Simulation summary

ScCu3In2O6 (C2/m), (010) surface, 14.8 Å film
functional: DFT-PBEsol
mean distance to the nearest neighbour: 1.895 Å
distance between the film's outermost nuclei: 13.01 Å
shortest distance between two atoms: 1.802 Å

In5P2As3 (R3m)
functional: DFT-PBEsol
lattice constant a: 4.245 Å
lattice constant c: 51.99 Å
density: 5.286 g/cm³
mean distance to the nearest neighbour: 2.581 Å
shortest distance between two atoms: 2.550 Å

W2MoS9 (Cmmm)
functional: PET-MAD-S 1.6 (machine-learned potential)
bulk modulus: 79 GPa

InGaNAs (R3m), (11-20) face, 5.6 Å film
functional: PBE+D3
remark: doubtful: it includes the strain energy of another functional's geometry
surface energy: 0.35 J/m²

WSTe, 2D sheet
functional: HSE06@PBE
remark: doubtful
electron affinity: 2.83 eV

alpha-germanium monotelluride
functional: DFT-PBE
remark: doubtful: it includes the strain energy of another functional's geometry
formation energy: -0.07 eV per atom
measured: formation enthalpy -32.64 kJ/mol (298 K)

RuCoAl2 (P4/mmm)
functional: LDA (VWN)
density of states within about 0.2 eV of the Fermi level: 0.550 states/eV per atom
mean Fermi velocity: 3.974 10⁵ m/s

IrCoGeSi (P21), (100) face, 18.4 Å film
functional: DFT-r2SCAN
mean distance to the nearest neighbour: 2.316 Å
distance between the film's outermost nuclei: 17.56 Å
shortest distance between two atoms: 2.240 Å

Tl2SrPbI6 (C2/m)
functional: DFT-r2SCAN
remark: doubtful
hole mass (harmonic mean over directions): 1.404 m_e

thallium arsenic selenide (Tl3AsSe3) (R3m), (11-20) face, 4.9 Å film
functional: HSE06@PBE
calculated smallest direct gap: 2.400 eV
measured: bulk Tl3AsSe3 (R3m): band gap 1.3 eV

In2SbAs (P-4m2), As_i (q = 0) defect, 32-atom cell
functional: DFT (LDA)
remark: doubtful: the moment doesn't fit the electron count, so bands are partly filled on this k-mesh
net spin moment of the cell: 0.706 μB
largest spin moment on one atom: 0.164 μB

α-cristobalite silicon dioxide (P41212)
functional: PBE0@PBE
calculated widest gap near the Fermi level: 8.170 eV
calculated gap between filled and empty levels: 8.170 eV
measured: SiO2 (hexagonal, P3121): band gap 8.9 eV (direct)

In2SbBi (P4mm)
functional: BLYP
density of states within about 0.4 eV of the Fermi level: 0.336 states/eV per atom

zinc-blende SiGe
functional: PW91
calculated smallest direct gap: 1.275 eV

K2MgMnF6 (C2/m)
functional: DFT-PBE
largest spin moment on one atom: 4.189 μB

WZrSb2Cl2 (P-6m2)
functional: rev-vdW-DF2
density of states within about 0.4 eV of the Fermi level: 0.445 states/eV per atom

hafnium titanate (HfTiO4) (P21), Hf_Ti (q = 0) defect, 24-atom cell, from the pure elements
functional: DFT-PBEsol
remark: doubtful
formation energy: -1.57 eV

Bi3SbSe3Te3, As_Se defect (next to 3 Bi) in a sheet, 1 in 6
functional: DFT-r2SCAN
work function: 5.58 eV

BiSbSeTe2 (R3m)
functional: PBE+D3(BJ)
lattice constant a: 4.244 Å
lattice constant c: 29.49 Å

InGa3Al2As6 (P3m1), Ge_Ga defect (site 1 of 3), 1 in 12
functional: DFT-PBE
remark: doubtful
net spin moment of the cell: 0.384 μB
largest spin moment on one atom: 0.038 μB

1T-titanium diselenide
functional: r2SCAN+D3(BJ)-ATM
density of states within about 0.4 eV of the Fermi level: 0.233 states/eV per atom

In3Ga3P2As4 (P2), C substituting for P, 1 in 4
functional: PBE+D3
remark: doubtful: it includes the strain energy of another functional's geometry
substitution energy: 2.95 eV

Al3GaP4 (P63mc)
functional: DFT-PBE
density: 2.731 g/cm³
mean distance to the nearest neighbour: 2.380 Å
lattice constant a: 7.770 Å
lattice constant c: 6.387 Å
mean distance from P to its 4 nearest neighbours: 2.384 Å

hexagonal close-packed iridium, Ni_Ir defect, 1 in 36
functional: PET-OMat-S (machine-learned potential)
substitution energy: -0.05 eV

TaNbW2Si8 (Cmm2)
functional: PET-OMat-S (machine-learned potential)
lowest optical phonon at the zone centre (negative if imaginary): 97.87 cm⁻¹

AgAl (Pm), Zn_Ag defect (site 3 of 4), under +1.5% of biaxial strain in the (001) plane, 25% Zn
functional: DFT-PBEsol
lattice constant a: 5.663 Å
lattice constant b: 2.981 Å
lattice constant c: 7.828 Å
mean distance from the doped site to its 12 nearest neighbours: 2.840 Å
change in volume per atom: 0.173 %

2H delafossite copper indium oxide, Cu_i (q = 0) defect, 32-atom cell, from the pure elements
functional: DFT-PBEsol
formation energy: 2.01 eV

ZnCdNi4O8 (F-43m)
functional: DFT-PBEsol
density of states within about 0.4 eV of the Fermi level: 0.529 states/eV per atom
spin polarisation near the Fermi level: 77.72 %
largest spin moment on one atom: 0.741 μB

monoclinic HfO2 (P21/c), (010) surface, 7.8 Å film
functional: HSE06@PBE
calculated smallest direct gap: 3.411 eV
measured: bulk HfO2 (monoclinic, P21/c): smallest direct gap 5.61 eV (powder, 300 K, diffuse reflectance)

WMoS4, In_W defect in a sheet, 1 in 6
functional: DFT-HSE06
ionization energy: 6.15 eV

Hf2Ti2CN (Cmmm), (010) face, 11.4 Å film
functional: DFT-PBE
surface energy: 2.40 J/m²

Cu2AlGaS4 (I-4)
functional: DFT-r2SCAN
lattice constant a: 5.308 Å
lattice constant c: 10.49 Å